First-principles data

the Hubbard-I limit (on PBEsol, with multiplets scaled to measurement) run on zircon-type YbAsO4 finished: energy to transfer an electron from the filled bands into the 4f shell = 4.3 eV, Ln valence from DFT+Hubbard-I = 3
DFT-r2SCAN run on Ta3WMoC4 (tantalum tungsten molybdenum carbide) in R3m finished: V/N = 11.6 Å³ per atom
r2SCAN+U run on Ac2NiFeO6 in Fm-3m finished: V/N = 12.2 Å³ per atom
DFT-r2SCAN run on Cu3AcTc4O12 (copper actinium technetium oxide) in Im-3 finished: formation energy per atom = -1.66 eV atom⁻¹